According to PET-MAD-S 1.6 (machine-learned potential), ScZrZn2 [Fm-3m] has a polycrystalline longitudinal sound velocity of 4.206 km/s, a transverse sound velocity vt of the polycrystalline aggregate of 1.772 km/s and a Debye temperature from elastic wave velocities of 225.3 K.
According to HISS, the (10-10) facet of Pd₂IrTe₆ [P-31m] (12.3 Å thick film) has a work function φ of 5.00 eV.
At the DFT (r2SCAN) level, the (110) facet of Sc₂O [I4₁/amd] (10.8 Å thick film) shows a density of states within about 0.2 eV of the Fermi energy of 0.770 states/eV per atom.
According to hybrid DFT (HSE06), β-FeB₄O₇ (remark: doubtful) has a calculated largest spacing between adjacent energy levels near the Fermi level of 3.876 eV.
At the HSE03 level, a (001) thin film of calcium ruthenium trioxide (~8 Å thick, outermost O replaced by Se) shows a maximum atom-resolved spin moment of 1.080 Bohr magnetons.
At the OFR2 level, a Pb substitutional on Hf in Hf₆CN [P-31c] (1 out of 24) shows a density of states within about 0.4 eV of the Fermi energy of 0.666 states/eV per atom.
At the hybrid DFT (HSE06) level, germanium diiodide [R-3m] shows a calculated largest spacing between adjacent energy levels near the Fermi level of 2.583 eV and a calculated HOMO-LUMO gap of 2.583 eV. Measurements on GeI2 (P-3m1) find a band gap of 2.59 eV (optical measurement).
At the optB86b-vdW level, the (110) facet of AlAgPdHf [F-43m] (6.8 Å thick film) (remark: doubtful) shows a density of states within about 0.2 eV of the Fermi energy of 0.745 states/eV per atom.
According to RS-DDH, a Li substitutional on Sn in SnCd₃Se₄ [I-42m] (1 out of 4) (remark: doubtful: a missing or small moment may come from starting with too little spin, or none) has a calculated largest spacing between adjacent energy levels near the Fermi level of 1.011 eV, a total spin magnetic moment of the cell of 0.000 Bohr magnetons and a maximum atom-resolved spin moment of 0.000 Bohr magnetons.
According to r²SCAN+D3(BJ), a 2D slab of PtSSe [P-3m1] (1-layer-thick film) (remark: doubtful) has an ionization potential of 5.90 eV.
According to DFT (r2SCAN), SnPb₄Se₂Te₃ [C2/m] (remark: doubtful: the cell's symmetry or starting geometry may have kept it from a lower structure) has a calculated largest spacing between adjacent energy levels near the Fermi level of 0.609 eV and a calculated HOMO-LUMO gap of 0.609 eV.
According to vdW-DF2, the (110) facet of Ti₃GeC [Cmcm] (6.0 Å thick film) has a density of states within about 0.2 eV of the Fermi energy of 0.989 states/eV per atom.
At the DFT (r2SCAN) level, a Pd substitutional on Ag in Ag₂Au [I4/mmm] (1 out of 18) (remark: doubtful) shows an energy of substitution of -0.37 eV.
At the PET-OMat-S (machine-learned potential) level, TiAg₄Te₄ [I-42m] shows a Voigt–Reuss–Hill shear modulus of 12.48 GPa, a Hill Young's modulus EH of 33.36 GPa, a single-crystal elastic constant C11 of 47.77 GPa, a single-crystal elastic constant C12 of 26.02 GPa, a single-crystal elastic constant C13 of 27.95 GPa and a single-crystal elastic constant C33 of 47.23 GPa.
According to DFT-PBEsol, a Se substitutional on Ag (site 1 of 2) in silver thiophosphate [Pmn2₁] (1 out of 12) has an energy of substitution of 1.32 eV.
According to DFT (r2SCAN), a Pd substitutional on Cu in Sn₃CuAuCo [P-3m1] (1 out of 6) has an a-axis lattice constant of 4.088 angstrom, a c-axis lattice parameter of 15.92 angstrom, a mean dopant–neighbour distance over the 8 closest atoms of 2.717 angstrom and a per-atom volume change ΔV/V0 of 0.537 %.
According to DFT (r2SCAN), AlNi₂Ge₃ [C222₁] has an a-axis lattice constant of 5.656 angstrom, a lattice parameter b of 10.73 angstrom, a c-axis lattice parameter of 5.661 angstrom, a ρ_calc of 7.000 g/cm³, an average nearest-neighbor distance of 2.449 angstrom and a mean separation ⟨d⟩ between germanium and its 4 closest neighbors of 2.470 angstrom.
According to DFT (r2SCAN), Ti2PtGe2 [P4/mbm] has a ρ_calc of 9.217 g/cm³, an average nearest-neighbor distance of 2.519 angstrom, an a-axis lattice constant of 6.409 angstrom, a c-axis lattice parameter of 3.825 angstrom and a mean separation ⟨d⟩ between germanium and its 9 closest neighbors of 2.623 angstrom.
According to DFT-PBEsol, the (110) surface of AgCu2GaS4 [Pmn21] (9.7 Å film) has a work function φ of 5.78 eV.
According to GAM, a neutral S-on-Bi antisite in ScTl2BiS4 [P2/m] (32-atom cell, from the pure elements) (remark: doubtful: it includes the strain energy of another functional's geometry) has an energy of formation of 2.38 eV.
At the DFT (r2SCAN) level, a neutral As vacancy defect (next to 3 Al and 1 Ga) in Al₃GaAs₃Sb [P3m1] (32-atom cell, chemical potentials of the pure elements) shows an energy of formation of 4.19 eV.
At the hybrid DFT (HSE06) level, NbTi₃C₂N₂ [Cmmm] shows a density of states within about 0.4 eV of the Fermi energy of 0.294 states/eV per atom.
According to PET-OMat-S (machine-learned potential), W4SeS2Te5 [Cm] (remark: doubtful: it includes the strain energy of another functional's geometry) has an E_form of -0.29 eV/atom.
According to PET-OMAD-S (machine-learned potential), Rb2CdCl2Br2 [I4/mmm] has a single-crystal elastic constant C44 of 3.79 GPa, a VRH Poisson's ratio of 0.330, a polycrystalline longitudinal sound velocity of 2.776 km/s, a transverse sound velocity vt of the polycrystalline aggregate of 1.399 km/s and a Debye temperature from elastic wave velocities of 146.3 K.